Simulation summary

compound & space group & system & method & remark & electron effective mass [electron masses] & expt. \\
\hline
PtSnS$_2$Se$_2$ & No. 6 & - & GLLB-SC & doubtful & 0.53 & - \\
Zn$_5$Hg$_3$S$_6$Te$_2$ & No. 156 & - & HISS+SOC & - & 0.17 & - \\
Sr2SI2 & R-3m & - & PBEsol+D3(BJ) & - & 0.77 & - \\
Li$_2$Ba$_2$SbBi & No. 187 & sheared by +4.5% between the [0001] and [11$\bar{2}$0] axes & LDA & doubtful & 0.31 & - \\
PSnF$_7$ & No. 2 & - & optPBE-vdW & - & 1.26 & - \\
MgGa$_2$Se$_4$ (magnesium gallium selenide) & No. 111 & - & r²SCAN & - & 0.18 & - \\
C$_{11}$H$_7$N & No. 4 & (001) in-plane biaxial strain of +2.25%, no out-of-plane cell relaxation & r²SCAN+D4 & - & 3.58 & - \\
AuScO2 & R-3m & on the lattice of AgScO2 & r²SCAN & - & 0.60 & - \\
corundum-type gallium oxide & - & (10$\bar{1}$0) biaxial strain, ε = -2.4% & HSE06 & - & 0.27 & Ga2O3 (alpha (corundum, rhombohedral), R-3c): electron mass = 0.316 m_e (film, along c, infrared ellipsometry) \\
As$_2$S$_3$ (arsenic trisulfide) & No. 2 & (001) in-plane biaxial strain of +2%, no out-of-plane cell relaxation & r²SCAN+D3(BJ) & doubtful & 0.86 & - \\
C$_{18}$H$_4$F$_4$N$_4$S$_4$ & No. 2 & under 1.5 GPa pressure & HISS & doubtful & 1.75 & - \\
ZnSnMg$_2$O$_4$ & No. 10 & - & HSE06 & - & 0.44 & - \\